At the revPBE+D3 level, orthorhombic BaH$_{2}$ shows a lattice constant a of 6.709 Å, a lattice constant b of 4.128 Å and a lattice constant c of 7.768 Å. Experiment gives it a = 6.81, b = 4.168, c = 7.87 Å (powder X-ray diffraction, on the paper's own axes).